First-principles data

G₀W₀@r2SCAN run on CsAs4O6Cl [P6/mmm] finished: calculated excess of the least direct gap over the band gap by G0W0, before the exciton = 0.08 eV
at 0 K, r2SCAN+rVV10 run on Cs2GeI3Br [Cmc21] finished: largest clamped Pockels coefficient r = 88.48 pm/V, clamped n³r in the best direction = 996.3 pm/V, largest clamped n³r over the permittivity along the field = 62.21 pm/V
r2SCAN+rVV10 run on cesium tungsten sulfide CsW4S8 [P-1] finished: spin polarisation of the current, negative for the minority spin = 0.0 %, root-mean-square Fermi velocity = 4.46 10⁵ m/s, lowest plasma frequency of any direction = 0.15 eV, resistivity times mean free path = 93.1 10⁻¹⁶ Ω m², resistivity times mean free path, along the best axis = 32.1 10⁻¹⁶ Ω m², highest plasma frequency = 2.65 eV
DFT (r2SCAN) run on Th2PON [Amm2] finished: electron mass in the lightest direction = 0.25 mₑ, electron mass in the heaviest direction = 1.95 mₑ, density-of-states mass of the electrons = 0.70 mₑ, electrons' distance to the next band at their edge = 0.84 eV, electrons' least distance to the next band, among the states near their edge = 0.59 eV, hole mass in the lightest direction = 0.24 mₑ
r2SCAN+rVV10 run on tetragonal perovskite potassium chromium trifluoride finished: largest atomic moment = 3.08 μB, magnetisation = 0.00 T, lead of parallel spins over the best other order = -5 meV per magnetic atom [experiment: KCrF3 (monoclinic perovskite (I112/m), C2/m): ordered moment 3.34 μB (for Cr, 10 K, neutron powder diffraction)]
r2SCAN+D4 run on germanium monosulfide [Imm2] finished: calculated Kane energy of the transition across the least direct gap = 0.04 eV
r2SCAN+rVV10 run on NaBi2InS4 [Imma] finished: energy of formation = -0.6 eV per atom
the Bethe-Salpeter equation (on r2SCAN's bands) run on Cu2O2S [I-4] finished: binding energy of the lowest singlet exciton by the Bethe-Salpeter equation = 0.388 eV, separation of the lowest singlet from the first that isn't dark = 0.000 meV, height of the lowest singlet exciton above the lowest triplet = 251.3 meV
DFT (r2SCAN) run on rhodium silicide Rh2Si [Pnma] finished: mean absorption of a small sphere in water from 400 to 700 nm = 15.2 μm² per μm³
hybrid DFT (HSE06) run on strontium bismuth vanadium oxide Sr2BiVO6 [Cmc21] finished: calculated band gap = 4.2 eV
r2SCAN+rVV10 run on barium strontium chloride Ba2SrCl6 [I4/mmm] finished: volume = 31 Å³ per atom
DFT (r2SCAN) run on Cu6GeWS8 [F-43m] finished: net moment = 0.0 μB per atom
r2SCAN+rVV10 run on barium nitride Ba3N4 [C2] finished: volume = 25 Å³ per atom
DFT (r2SCAN) run on Ga3Ge4P3 [Imm2] finished: energy of formation = -0.3 eV per atom
DFT (r2SCAN) run on Ba2CaNiPd [C2/m] finished: density = 4.79 g/cm³, energy above competing phases = 102 meV/atom, cohesive energy = 3.21 eV/atom, states at Fermi level = 0.60 per eV per atom
r2SCAN+rVV10 run on Pt5CdAs [P4/mmm] finished: volume = 16 Å³ per atom